DFT results

When VGaMg2P4 (space group I-4) is calculated with PET-OMAD-S (machine-learned potential), the formation energy is -0.28 eV per atom.
When SnGeSi2Se8 (space group Imm2) is calculated with r²SCAN+D3(BJ) (remark: doubtful: it includes the strain energy of another functional's geometry), the formation energy is -0.08 eV per atom.
We ran RPBE on Ru3VZr2Si3 (space group Amm2) (remark: doubtful: it includes the strain energy of another functional's geometry) and found that its formation energy is -0.77 eV per atom.
When MgGeSb2 (space group Pna21) is calculated with PET-OMat-S (machine-learned potential), the formation energy is -0.06 eV per atom.
When β-indium monoselenide is calculated with PBE (remark: doubtful: it includes the strain energy of another functional's geometry), the formation energy is -0.51 eV per atom. As measured, InSe (phase not stated) has a formation enthalpy of -28.2 kcal/mol (298 K, combustion calorimetry).
We ran PBE+D3(BJ) on Sc2Sb2S3Te3 (space group C2/m) and found that its formation energy is -0.87 eV per atom.
We ran PET-OMat-S (machine-learned potential) on Ru9Re (space group P-6m2) and found that its formation energy is -0.01 eV per atom.
We ran PET-OMAD-S (machine-learned potential) on platinum ditelluride (PtTe2) (space group P-3m1) (remark: doubtful: it includes the strain energy of another functional's geometry) and found that its formation energy is -0.38 eV per atom. In experiments on it, the formation enthalpy is -81 kJ/mol, or -0.28 eV/atom (powder, 298.15 K, calorimetry).
We ran PBE on Zn2MgTe3 (space group P3m1) and found that its formation energy is -0.59 eV per atom.
We ran optB88-vdW on δ′-niobium nitride (space group P63/mmc) (remark: doubtful: it includes the strain energy of another functional's geometry) and found that its formation energy is -1.33 eV per atom. Measurements on NbN (phase not stated) find a formation enthalpy of -246.7 kJ/mol (298 K).
We ran PBE on Zn3GeTe (space group Pmmm) (remark: doubtful: it includes the strain energy of another functional's geometry) and found that its formation energy is 0.18 eV per atom.
We ran MACE-MPA-0 (machine-learned potential) on ZrTaN2 (space group P3m1) (remark: doubtful: it relaxed to a cell whose proportions differ from the given one's by over 8%) and found that its formation energy is -1.09 eV per atom.